Formula, Space group, Case, lab value, Functional, Remark, Result
rutile TiO2, P42/mnm, -, -, DFT (LDA), -, energy relative to the anatase structure 5.81 meV/atom
Al₂Ru, Fm3̄m, -, -, DFT-PBEsol, -, volume 16.4 Å³ per atom
Al₄PAs₃, Pmm2, "+3% biaxial strain in the (001) plane, other dimensions held", -, DFT-PBEsol, without LO-TO splitting, highest zone-center phonon frequency 382 cm⁻¹
ScNbSi4, I4/mmm, -, -, DFT-PBEsol, -, formation energy -0.25 eV per atom
WMoS₄, -, "nanosheet, +1% uniaxial strain along a shortest lattice vector", -, DFT-PBEsol, -, "energy relative to the unstrained cell 1.131 meV/atom; uniaxial stress, positive in tension 1.352 N/m"
L10 MgIn, -, -2% biaxial strain in the (110) plane, -, DFT-PBE, doubtful, energy relative to the unstrained cell 4.837 meV/atom
Ge₈SSe₃Te₄, Pm, +0.8% uniaxial strain along [010], -, HSE06@PBE, -, calculated smallest direct gap 0.724 eV
disodium sulfate-V, -, -, -, B3LYP, -, calculated smallest direct gap 7.303 eV
Zr₃Ti₃In₂C₂, Pmmm, -, -, LAK, doubtful: it includes the strain energy of another functional's geometry, energy relative to the P-4m2 order -29.86 meV/atom
BiInN₂, P4/mmm, -, -, DFT-PBEsol, -, lowest optical phonon at the zone centre (negative if imaginary) 72.94 cm⁻¹
GaAl2As3, P3m1, -2.4% biaxial strain in the (0001) plane, -, DFT-PBEsol, -, strain normal to the (0001) plane 1.325 %
CrH2, Fm-3m, -, -, DFT (LDA), not the ground state, density of states within about 0.2 eV of the Fermi level 0.643 states/eV per atom; mean Fermi velocity 3.356 10⁵ m/s; largest spin moment on one atom 0.000 μB
IrCo₂, P3m1, +1% uniaxial strain along [1-100], -, DFT-PBE, -, "density of states within about 0.4 eV of the Fermi level 1.165 states/eV per atom; largest spin moment on one atom 1.723 μB; energy relative to the unstrained cell 1.382 meV/atom; uniaxial stress, positive in tension 3.524 GPa"
GeSi₃, P2/m, +1.6% biaxial strain in the (001) plane, -, DFT-PBEsol, -, lowest optical phonon at the zone centre (negative if imaginary) 73.62 cm⁻¹
1T-hafnium(IV) sulfide, P3̄m1, -1% uniaxial strain along [1-100], "unstrained HfS2 (1T, P-3m1): a = 3.63, c = 5.854 Å; unstrained HfS2 (hexagonal, P-3m1): density = 6.03 g/cm³ (theoretical density)", PBE+D3(BJ), -, lattice constant a 3.581 Å; lattice constant c 5.776 Å; density 6.244 g/cm³; mean distance to the nearest neighbour 2.532 Å; shortest distance from Hf to its first shell of neighbours 2.532 Å; longest distance from Hf to its first shell of neighbours 2.540 Å
rhombohedral potassium metaniobate, R3m, -, -, MACE-MPA-0+D3(BJ) (machine-learned potential), -, energy relative to the P4mm structure -1.33 meV/atom
SrZn₂Sb₂, P3̄m1, -, -, revTPSS, -, density of states within about 0.2 eV of the Fermi level 0.034 states/eV per atom
NiCo₂As₂Cl₂, Cm, -, -, PET-OMat-S (machine-learned potential), -, lowest optical phonon at the zone centre (negative if imaginary) 74.24 cm⁻¹
Pt₂Si₃, P6₃/mmc, +1.6% biaxial strain in the (0001) plane, -, DFT-PBE, -, calculated band gap 0.00 eV
WTaTe₄, P6̄m2, +3% biaxial strain in the (0001) plane, -, rev-vdW-DF2, -, calculated band gap 0.00 eV
ZrSnTe4, -, sheet, -, DFT (r2SCAN), doubtful: it includes the strain energy of another functional's geometry, formation energy -0.54 eV per atom
HfO₂ (hafnium(IV) oxide), C2/m, -0.8% biaxial strain in the (100) plane, -, DFT-PBE, -, "energy relative to the unstrained cell 1.702 meV/atom; mean in-plane stress, positive in tension -2.162 GPa"
Sc₂InAlN₄, R3̄m, +1% uniaxial strain along [0001], -, DFT-PBEsol, -, volume 10.9 Å³ per atom
Ni5Ge3, C2/c, +1% uniaxial strain along [001], -, PET-OMAD-S (machine-learned potential), -, "energy relative to the unstrained cell 0.525 meV/atom; uniaxial stress, positive in tension 1.457 GPa"
InAlAsSb, Pm, +2.25% uniaxial strain along [100], -, PET-MAD-S 1.6 (machine-learned potential), -, "energy relative to the unstrained cell 3.005 meV/atom; uniaxial stress, positive in tension 1.518 GPa"
cubic perovskite PbSnO3, Pm-3m, -, -, PBE+U, -, bulk modulus 146 GPa
cubic double perovskite Sr₂MnWO₆, -, -, -, AM05, doubtful: it includes the strain energy of another functional's geometry, formation energy -2.52 eV per atom
In₂SeS, P6₃mc, -, -, PBE+D3(BJ), -, bulk modulus 30 GPa
TaMoN₂, P6₃/mmc, +1.5% biaxial strain in the (10-10) plane, -, MACE-MPA-0 (machine-learned potential), -, "energy relative to the unstrained cell 9.762 meV/atom; mean in-plane stress, positive in tension 9.633 GPa"
SnSiO4, P21, +1.8% shear strain between [100] and [010], -, rigid-ion Morse (force field), doubtful: it relaxed to a cell whose proportions differ from the given one's by over 8%, energy relative to the unstrained cell 0.431 meV/atom; shear stress 0.523 GPa
GeSi2O6, C222, -, -, DFT-PBE, -, volume 15.1 Å³ per atom
Sr₂ZrTiO₆, I4/m, -, -, HSEsol, -, calculated band gap 4.21 eV